DFT-HSE06 predicts that CsZnSbBr4Cl2 [C2] has a calculated band gap of 3.81 eV.

DFT-r2SCAN predicts that K2Ag2ZrSe4 [C2/m] has a mean electron effective mass of 0.45 electron masses.

DFT-HSE06 gives Sc2CSb [P6_3/mmc] (on the lattice of Ti2CSb) a lowest optical phonon at the zone centre (negative if imaginary) of 92.18 cm⁻¹.

r²SCAN+rVV10 gives MoGeSi [Fdd2] a volume of 14.1 Å³ per atom.

DFT-r2SCAN predicts that Mo4ZrN4 [I4/m] has a volume of 11.1 Å³ per atom.

rev-vdW-DF2 gives SnSe2 [Fd-3m] a volume of 27.0 Å³ per atom. Experimentally, SnSe2 (P-3m1) has a volume of 25.74 Å³/atom (diffraction).

r²SCAN+rVV10 gives NiPSe3 [C2/m] (+3.6% biaxial strain in the (001) plane, other dimensions held) (remark: not the ground state) a net magnetic moment of 0.40 μB per atom.

DFT-PBEsol gives La3LuO6 [P3m1] (+2.4% uniaxial strain along [0001]) (remark: without LO-TO splitting) a highest zone-center phonon frequency of 534 cm⁻¹.